DFT results

crystal	symmetry	case	method	remark	result	lab value
YAl2	I41/amd	-	r2SCAN meta-GGA	-	E_form -0.5 eV/atom	YAl2 (Fd-3m): formation enthalpy -160.4 kJ/mol (Calvet calorimetry)
MnN₃Nd₂	Immm, orthorhombic	(1 0 1) surface	r2SCAN meta-GGA	-	γ_surf 1.4 J/m²	-
BaSr4O5	C2/m	(31-2) surface	r2SCAN meta-GGA	-	γ_surf 0.6 J/m²	-
Bi₂MgTe₄	R3̄m, rhombohedral	-	r2SCAN+rVV10	-	E_form -0.5 eV/atom	-
FeNb₃Se₆	P6₃22, hexagonal	-	r2SCAN meta-GGA	-	V/N 20 Å3/atom	-
Mn₂Nb Laves phase	-	(101̄0) surface	r2SCAN meta-GGA	on (10−10), next to Mn and Nb	r2SCAN energy of H₂O fragments coadsorbed on neighboring sites -2.32 eV	-
IrLi	P6̄m2, hexagonal	(0001) surface	r2SCAN meta-GGA	-	γ_surf 1.2 J/m²	-
Rb2Cu2ThSe4	C2/m	-	r2SCAN meta-GGA	-	E_form -1.3 eV/atom	-
Mg17AuAl11	Cm	-	r2SCAN meta-GGA	-	computed E_gap 0.0 eV	-
Na₄O₆	Cc, monoclinic	(123̄2) surface	r2SCAN meta-GGA	-	γ_surf 0.4 J/m²	-
TlBiO2	C2/c	(010) surface	r2SCAN+rVV10	-	E_vac − E_CBM (semilocal DFT) 3.17 eV; ionisation energy I at the semilocal level 4.70 eV	-
SrNi10Sb6	Pnma	-	r2SCAN meta-GGA	-	computed E_gap 0.0 eV	-
C₂N₂S	Cmce, orthorhombic	(0 0 1) surface	r2SCAN+rVV10	-	ionisation energy 7.3 eV	-
LaLuO₂	R3̄m, rhombohedral	(0001) surface	r2SCAN meta-GGA	-	γ_surf 1.3 J/m²	-
TiMo7	P4/mmm	-	r2SCAN meta-GGA	-	E_form -0.1 eV/atom	-
FeCo4Al	C2/m	-	r2SCAN+rVV10	-	magnetization M 1.6 μB/atom	-
BaGeLi₂S₄	I4̄2m, tetragonal	-	r2SCAN meta-GGA	-	minimum site-exchange energy of two unlike atoms 1.83 eV	-
MgHgTe2	R3m	interstitial Be	the study of a defect (r2SCAN+rVV10, against HSE06's band edges)	-	E_f(defect) at EF = (EV + EC)/2 for the most favorable chemical potentials 1.27 eV; interstitial E_f at EF = Eg/2 (elemental chemical potential) 0.67 eV	-
B₆La₄O₁₅	C2/c, monoclinic	-	r2SCAN meta-GGA	-	volumetric mass density 5.33 g cm⁻³; decomposition energy ΔEd (compound minus competing phases) 23 meV per atom; cohesive energy per atom 7.00 eV/atom	-
O₂RbY	R3̄m, rhombohedral	-	an estimate of Ce³⁺'s light (r2SCAN+U ΔSCF and a learned potential's force constants)	-	estimated Ce³⁺ Stokes shift 0.34 eV; estimated PL linewidth of each Ce(III) doublet component at room temperature 253 meV	-
GaSc₂Te	Cmcm, orthorhombic	-	r2SCAN+rVV10	-	V/N 22 Å3/atom	-
HfNZr₄	C2/c, monoclinic	(1 0 0) surface	the study of a molecule's splitting in DFT (r2SCAN, on a path from the gas that only a learned potential relaxed)	on (100)	H₂ dissociation barrier starting from the gas-phase molecule at the r2SCAN level 0 eV	-
Hf₂OsTc	Fm3̄m, cubic	-	r2SCAN meta-GGA	-	equilibrium crystal shape (ECS) elongation 1; ECS flatness 1; proportion of the equilibrium particle surface occupied by the dominant facet type 44.6 %; weighted surface energy of the Wulff shape 2.80 J/m²; formation energy of a 5 nm nanoparticle -0.304 eV/atom; sphericity (Wulff construction) 0.97	-
B₃Ba₄O₁₀Tb	Cm, monoclinic	-	r2SCAN meta-GGA	without LO-TO splitting	top zone-centre optical mode 1308 cm^-1	-
BaO₆SrTi₂	P4/mmm, tetragonal	-	r2SCANh	-	computed minimum vertical gap between the valence and conduction bands 3.27 eV; computed Eg^SOC 3.04 eV; volumetric mass density 5.66 g cm⁻³; decomposition energy ΔEd (compound minus competing phases) 5 meV per atom	BaO6SrTi2 (alloy, Pm-3m): smallest direct gap 3.96 eV (film, optical transmittance), band gap 3.46 eV (film, optical absorption edge)
Hf₂Nb₂Rh	I4/mmm, tetragonal	-	DFT (PBEsol)	-	compression modulus 169 GPa	-
C₃MoTi₃	Cmcm, orthorhombic	dilute Se solute	r2SCAN meta-GGA	-	heat of solution of selenium on the carbon sublattice 1.14 eV; ΔH_sol(Se on C site) at saturation 3.04 eV; ΔV per Se-for-C substitution 11.9 Å³	-
olivine Lu₂S₄Zn	-	neutral vacancy on the S sublattice (V_{S}), S-rich	r2SCAN meta-GGA	-	E_form 4.1 eV	-
B₃O₆Y	C2, monoclinic	-	r2SCAN meta-GGA	-	E_form -2.9 eV/atom	-
Al₃VZr₂	R3̄m, rhombohedral	-	DFT (PBEsol)	-	E_form -0.4 eV/atom	-
GaHo₂Si	P2₁/m, monoclinic	elements: Ga and Si	DFT (PBEsol)	-	ΔE for the lowest-energy Ga↔Si site swap 0.05 eV	-
Mn₃SiTi₂	P6₃/mmc, hexagonal	(101̄0) surface	r2SCAN meta-GGA	-	γ_surf 2.3 J/m²	-